Bi1 O2 Y2 (space group No. 139), [100] axis strained uniaxially by +4.5% / PBEsol / electronic density of states near the Fermi level (within about 0.2 eV): 0.130 states/eV per atom / σ (uniaxial, tension positive): 3.854 GPa
Ti2MnIr2CuGa2 (space group P-4m2) / MGGAC / electronic density of states near the Fermi level (within about 0.2 eV): 0.291 states/eV per atom
AlB2-type chromium diboride / r²SCAN+SOC / electronic density of states near the Fermi level (within about 0.2 eV): 0.403 states/eV per atom / maximum site-projected spin moment: 2.160 μB / maximum absolute local orbital moment: 0.011 μB [experiment: ordered moment = 0.5 μB (hexagonal C32 (AlB2-type), single crystal, for Cr, neutron scattering)]
N1 Ti1 Zr2 (space group No. 71), lattice parameters set to HfZr2N values / HSE06 / electronic density of states near the Fermi level (within about 0.2 eV): 0.419 states/eV per atom / mean Fermi velocity ⟨v_F⟩: 4.095 10⁵ m/s